{"formula": "Y4N2STeSe", "sg": "No. 2", "case": "P-1 configuration, 80% heteroatomic pairs", "xc": "DFT (LDA)", "calculated band gap [eV]": 1.21}
{"formula": "LuI3O9", "sg": "No. 14", "case": "in the EuI3O9 lattice", "xc": "revPBE0", "calculated band gap [eV]": 5.36}
{"formula": "TaTiSe4", "sg": "P-3m1", "xc": "v2-sregTM", "calculated band gap [eV]": 0.00}
{"formula": "Fe6Sc2N", "sg": "No. 123", "case": "in the Fe6Ga2N lattice", "xc": "hybrid DFT (HSE06)", "calculated band gap [eV]": 0.00}
{"formula": "hexagonal WC", "sg": "P-6m2", "case": "+2.4% uniaxial strain along [1-100]", "xc": "MN15-L", "calculated band gap [eV]": 0.00, "expt.": "unstrained WC (P-6m2): band gap 0 eV (a metal, no gap)"}
{"formula": "Cr4AgHgSe8", "sg": "No. 216", "case": "AFM ↑↑↓↓", "xc": "HISS", "calculated band gap [eV]": 0.00}
{"formula": "nitrogen (N)", "sg": "No. 167", "xc": "evGW@r2SCAN", "calculated band gap [eV]": 15.13, "expt.": "N2 (Pa-3): optical gap 8.5 eV (film, 6 K, VUV absorption)"}
{"formula": "Rb3NbO4", "sg": "No. 121", "xc": "vdW-DF-C09", "calculated band gap [eV]": 3.33}
{"formula": "Co4RhNiAl6", "sg": "Imm2", "case": "-0.5% uniaxial strain along [001]", "xc": "DFT-PBEsol", "calculated band gap [eV]": 0.00}
{"formula": "Tl4SSe", "sg": "C2/m", "case": "-0.8% biaxial strain in the (010) plane", "xc": "r2SCAN+rVV10", "calculated band gap [eV]": 0.00}
{"formula": "HfVSn2S8", "sg": "No. 156", "case": "ferromagnetic order", "xc": "r2SCAN+D3(BJ)", "calculated band gap [eV]": 0.00}
{"formula": "Au2AgCu2In", "sg": "No. 187", "xc": "DFT-PBEsol", "calculated band gap [eV]": 0.00}
{"formula": "TaVCo3Cu", "sg": "R3m", "xc": "hybrid DFT (HSE06)", "calculated band gap [eV]": 0.00}
{"formula": "Pb6CdSnTe8", "sg": "No. 10", "xc": "hybrid DFT (HSE06)", "calculated band gap [eV]": 0.68}
{"formula": "Zr2Ta2Ge3", "sg": "No. 12", "xc": "DFT (LDA)", "calculated band gap [eV]": 0.00}
{"formula": "Fe3CoPdMn", "sg": "No. 156", "case": "20 GPa", "xc": "PBEsol+DMFT", "calculated band gap [eV]": 0.00}